Calculated properties

* LaSi2P6 (space group Cmc2_1): HSE06 calculated band gap 1.42 eV
* PbCl2-type BaBrCl (space group Pnma): HSE06 calculated band gap 5.62 eV
* AlGeSe (space group R-3m): G0W0 with spin-orbit coupling calculated band gap 1.61 eV
* platinum disulfide (PtS2) (space group P6_3mc): HSE06 calculated band gap 1.56 eV [experiment: PtS2 (P-3m1): band gap = 0.7 eV (powder, quoted from Hulliger)]
* CsLi2TlBr4 (space group P-4m2): r2SCAN calculated band gap 3.86 eV
* CuZn2ScS4 (space group R3m): HSE06 calculated band gap 2.05 eV
* CuInSi4As4 (space group P2/c): HSE06 calculated band gap 0.00 eV
* AgCu2S2 (space group P-42_1m): r2SCAN calculated band gap 0.00 eV
* Tl2CaO2 (space group P-3m1): r2SCAN calculated band gap 2.20 eV
* Ga2SnCl8 (space group C2/m): optB86b-vdW calculated band gap 3.24 eV
* GaAl3N4 (space group P-3m1): HSE06 calculated band gap 4.84 eV [experiment: GaAl3N4 (alloy, P63mc): band gap = 5.2 eV (film, doped, 295 K, photoluminescence)]
* KIO3 (space group R3): r2SCAN calculated band gap 3.37 eV [experiment: KIO3 (P1): optical gap = 4.02 eV (single crystal, 298 K, optical absorption edge)]
* RbNaSiO3 (space group Pna2_1): r2SCAN calculated band gap 4.98 eV
* TlFeSe2 (space group Fdd2): HSE06 calculated band gap 1.48 eV [experiment: TlFeSe2 (C2/m): band gap = 0.68 eV (electrical conductivity vs temperature)]
* AgAu3O6 (space group I4_1/a): HSE06 calculated band gap 0.77 eV
* molybdenum mononitride (MoN) (space group P6_3/mmc): r2SCAN calculated band gap 0.00 eV [experiment: MoN (P63mc): band gap = 0 eV (a metal, no gap)]